DFT results

rhombohedral lanthanum gallate (No. 167) by DD-RSH-CAM → calculated maximum bandgap in the neighbourhood of the Fermi energy 6.750 eV, calculated HOMO-LUMO energy gap ΔE_HL 6.750 eV [measured: LaGaO3 (Pnma): band gap 4.4 eV]
Zn3BeO4 (No. 31), In-for-Zn substitution (InZn) (site 1 of 2), 1 in every 12 substituted by HSE06 → calculated maximum bandgap in the neighbourhood of the Fermi energy 2.852 eV, calculated HOMO-LUMO energy gap ΔE_HL 0.000 eV